Simulation summary

Q: What does DFT (r2SCAN) give for Ga<sub>2</sub>PtRhSr [I-4m2]?
A: The volume is 19.4 Å^3/atom.

Task: estimate the DFT (r2SCAN) result for Zn<sub>3</sub>RhBa<sub>2</sub>Ge<sub>4</sub> [P-4m2].
Answer: volume 21.3 Å^3/atom

Task: estimate the DFT (r2SCAN) result for Pd<sub>4</sub>ZrHf<sub>2</sub>As<sub>4</sub> [Pm].
Answer: volume 18.0 Å^3/atom

Q: What does r2SCAN+rVV10 give for RuNbTe<sub>2</sub> [P2<sub>1</sub>/c]?
A: The volume is 23.9 Å^3/atom.

Q: What does DFT (r2SCAN) give for Li<sub>4</sub>P<sub>2</sub>S<sub>6</sub> [P-3m1]?
A: The volume is 17.7 Å^3/atom.
Experiment gives Li4P2S6 (P321) a volume of 17.53 Å³/atom (298 K, diffraction).

Task: estimate the DFT (r2SCAN) result for ZnCu<sub>2</sub>Mg<sub>2</sub> [Immm].
Answer: volume 15.9 Å^3/atom

Task: estimate the DFT (r2SCAN) result for CoV<sub>6</sub>Ge [Pm-3].
Answer: volume 12.8 Å^3/atom

Task: estimate the DFT (r2SCAN) result for Co<sub>6</sub>Mn<sub>5</sub>Ti [Immm].
Answer: volume 11.8 Å^3/atom

Q: What does r2SCAN+U+rVV10 give for VPbNaCl<sub>6</sub> [P312]?
A: The volume is 25.6 Å^3/atom.

Task: estimate the DFT (r2SCAN) result for RhGdLiSb [F-43m].
Answer: volume 18.4 Å^3/atom

Task: estimate the r2SCAN+U result for MoVCaO<sub>6</sub> [Cc].
Answer: volume 12.5 Å^3/atom

Task: estimate the DFT (r2SCAN) result for La3Pd2Pt [Cmmm].
Answer: volume 24.6 Å^3/atom

Task: estimate the DFT (r2SCAN) result for InSr<sub>2</sub>TeO<sub>6</sub> [P2<sub>1</sub>/c].
Answer: volume 13.9 Å^3/atom

Task: estimate the DFT (r2SCAN) result for Al<sub>2</sub>CuS<sub>4</sub> [P-42m].
Answer: volume 20.2 Å^3/atom

Q: What does DFT (r2SCAN) give for Fe2P-type Pt<sub>2</sub>Ge [P-62m]?
A: The volume is 15.5 Å^3/atom.

Task: estimate the DFT (r2SCAN) result for MgCa<sub>2</sub> [Cmcm].
Answer: volume 35.3 Å^3/atom

Q: What does DFT (r2SCAN) give for Sn<sub>3</sub>Mg<sub>4</sub>Ba [P4/mmm]?
A: The volume is 28.0 Å^3/atom.

Task: estimate the r2SCAN+rVV10 result for CsBe2SbCl8 [R-3].
Answer: volume 25.2 Å^3/atom

Q: What does DFT (r2SCAN) give for Sr3In7Ga4 [C2/m]?
A: The volume is 25.7 Å^3/atom.

Q: What does r2SCAN+U give for Ta<sub>2</sub>NiO<sub>6</sub> [P321]?
A: The volume is 11.0 Å^3/atom.
In the lab, Ta2NiO6 (P42/mnm) shows a volume of 11.33 Å³/atom (diffraction).

Task: estimate the DFT (r2SCAN) result for PtRhSb [F-43m].
Answer: volume 18.6 Å^3/atom

Task: estimate the DFT (r2SCAN) result for BaPdP<sub>2</sub>O<sub>8</sub> [R-3].
Answer: volume 12.6 Å^3/atom

Q: What does r2SCAN+rVV10 give for C11H12N2O2 [P-1]?
A: The volume is 9.0 Å^3/atom.

Task: estimate the DFT (r2SCAN) result for Pd<sub>2</sub>Mg<sub>10</sub>Sr [Fmmm].
Answer: volume 22.4 Å^3/atom